Computed values

DFT (PBEsol) run on L11 CuNi, (10-10) surface, 5.7 Å film finished: vacuum work function = 4.92 eV
HSE06@PBE run on GaAl3N4 [P3m1], (11-20) surface, 7.9 Å film finished: computed min. direct gap = 3.569 eV [measured: Al0.75Ga0.25N (alloy, wurtzite, P63mc): band gap 5.25 eV (film, 300 K, deep-UV photoluminescence)]
rigid-ion Morse (force field) run on SnSrO3 [Imma, orthorhombic] finished: atomic volume = 13.4 Å3/atom [measured: SnSrO3 (Pnma): volume 13.13 Å³/atom (diffraction)]
vdW-DF run on pyrochlore In2Ge2O7, neutral Cu interstitial, 44-atom cell, from the pure elements (remark: doubtful: it includes the strain energy of another functional's geometry) finished: energy of formation = 5.61 eV
DFT (PBEsol) run on BiAlCo2 [P2_1, monoclinic], (001) surface, 5.0 Å film finished: N(E) within ~0.2 eV of E_F = 1.974 states/eV per atom
HSE06@PBE run on AlSb [F-43m, cubic], (110) surface, 8.8 Å film finished: computed energy band gap = 1.42 eV [measured: bulk AlSb (zincblende, F-43m): band gap 1.58 eV (300 K)]
DFT (r2SCAN) run on HfTa2C3 [Immm], under -1.5% of biaxial strain in the (001) plane ({110} on the underlying cubic axes) finished: N(E) within ~0.4 eV of E_F = 0.256 states/eV per atom
DFT (PBEsol) run on Mn [Fm-3m, cubic], (110) surface, 16.1 Å film (remark: doubtful: it includes the strain energy of another functional's geometry) finished: surface formation energy = 3.43 J/m2
DFT (PBE) run on Al2AgNiRu [I4mm, tetragonal] finished: N(E) within ~0.4 eV of E_F = 0.518 states/eV per atom
HSEsol run on B1 ZnO, (001) surface, 6.4 Å film finished: EA = 3.84 eV [measured: ZnO (P63mc): electron affinity 4.4 eV]
DFT (PBEsol) run on NaCl-type RbH, (110) surface, 12.6 Å film finished: computed energy band gap = 2.31 eV [measured: bulk RbH (Fm-3m): band gap 4.91 eV (powder, optical transmission)]
PW91 run on Zr2TeSe3, free-standing 2D crystal finished: vacuum work function = 5.04 eV